First-principles data

crystal, space group, case, theory, result, lab value
GeZrN2, P-6m2, -, PBEsol, lowest zone-center optical phonon frequency (negative if imaginary) -266.8 cm⁻¹, -
rhombohedral SnBi, "R-3m, no. 166", -, PBE, mean atomic volume 30.2 Å³ per atom, -
TiZrMoSi6, P2, -, LDA, density of states N(E) averaged over approximately EF ± 0.2 eV 0.273 states/eV per atom, -
tetragonal ZrOTe, "I-4m2, no. 119", -, MACE-MPA-0 (machine-learned potential), enthalpy of formation -1.22 eV/atom, -
hexagonal CdAl2SnO6, "P-6m2, no. 187", -, SevenNet-l3i5 (machine-learned potential), mean atomic volume 12.7 Å³ per atom, -
trigonal ZrTa3Nb4N8, "P3m1, no. 156", -, r2SCAN, mean atomic volume 10.8 Å³ per atom, -
rhombohedral Au5Sb, "R32, no. 155", -, PW91, lowest zone-center optical phonon frequency (negative if imaginary) 46.17 cm⁻¹, -
Hg2SSe, Cm, -, MACE-MPA-0 (machine-learned potential), lowest zone-center optical phonon frequency (negative if imaginary) 19.51 cm⁻¹, -
tetragonal Sr2Bi, "I4/mmm, no. 139", -, PBEsol, mean atomic volume 37.9 Å³ per atom, volume = 36.98 Å³/atom (diffraction)
trigonal As2SbTe3, "P3m1, no. 156", -, PBE+D3(BJ), mean atomic volume 27.4 Å³ per atom, -
orthorhombic HfZrW2Mo2, "Imm2, no. 44", +0.75% biaxial strain in the (001) plane, PBEsol, longest Zr–neighbour distance in the first coordination sphere 3.280 Å; relative change in the (001) interplanar spacing -0.809 %, -
tetragonal ordered In0.5Ga0.5N, "P-4m2, no. 115", -, GFN1-xTB (tight binding), mean atomic volume 14.8 Å³ per atom, -